Crystal & Space group & Case & Functional & Volume [Å³ per atom] & measured \\
\hline
Hg2SeTe & R3m & - & DFT (LDA) & 31.0 & - \\
GeTiO3 & Amm2 & - & DFT-PBE & 12.6 & - \\
Sb2FeAlO6 & C2/m & - & SevenNet-0 (machine-learned potential) & 11.9 & - \\
WPtSe2Te2 & P2/m & - & rev-vdW-DF2 & 24.2 & - \\
NaLiCu2O4 & P-1 & +0.5% biaxial strain in the (010) plane & DFT-PBE & 11.1 & - \\
Zn2SeTe & R3m & - & Stillinger-Weber (force field) & 25.6 & - \\
SiO2 & P6222 & +0.5% uniaxial strain along [1-100] & MACE-MPA-0 (machine-learned potential) & 14.0 & unstrained SiO2 (P6222): volume = 13.23 Å³/atom (diffraction) \\
GaB2N2P & P3m1 & pressurized to 15 GPa & DFT (LDA) & 8.9 & - \\
orthorhombic PbCl2 & - & [100] axis strained uniaxially by +1.6% & DFT-PBEsol & 25.8 & unstrained PbCl2 (Pnma): volume = 25.91 Å³/atom (diffraction) \\
BePtO3 & Cmcm & pressurized to 4 GPa & DFT-PBE & 11.7 & - \\
BC8 Sn & - & - & DFT-PBEsol & 31.4 & Sn (I41/amd): volume = 27.06 Å³/atom (298 K, diffraction) \\
antiperovskite Gd3AlC & - & +1% (001) biaxial strain & DFT-PBE & 24.4 & - \\
Mo2Cr3Ge3C & P63/mcm & - & DFT-PBE & 13.4 & - \\
FeCo2Ni3 & P2/m & - & MACE-MPA-0 (machine-learned potential) & 11.1 & - \\
AlGaNAs & Cm & - & DFT-r2SCAN & 16.4 & - \\
AuGaSeTe & R3m & +1% biaxial strain in the (0001) plane & SevenNet-0 (machine-learned potential) & 29.0 & - \\
In3GaAs4 & R3m & -0.8% biaxial strain in the (0001) plane & DFT-r2SCAN & 26.8 & - \\
SnOS & P213 & - & MACE-MPA-0 (machine-learned potential) & 16.0 & - \\
TiNb6N7 & R-3m & - & PET-OMat-S (machine-learned potential) & 10.8 & - \\
LaYRu6Sn4 & P6/mmm & - & DFT-PBEsol & 19.3 & - \\
InGa2As2Sb & P3m1 & [1-100] axis strained uniaxially by -2.4% & DFT-PBEsol & 26.3 & - \\
VMoAs2 & P-6m2 & - & DFT-PBE & 15.9 & - \\
Ti2W3 & Fmmm & - & PET-MAD-S 1.6 (machine-learned potential) & 16.1 & - \\
TiV2WN4 & Pmm2 & -1.6% (001) biaxial strain & PET-OMat-S (machine-learned potential) & 9.1 & - \\